Calculated properties

(0 1 0) SrZnO2 surface [Pnma], 5.0 Å film by PBEsol → calculated direct band gap 1.194 eV [experiment: SrZnO2 (Pnma): band gap = 3.95 eV (nanostructure, optical absorption edge)]
Cu2CrS4 [P-42m], atomically thin sheet, 2 layers by HISS → calculated direct band gap 1.719 eV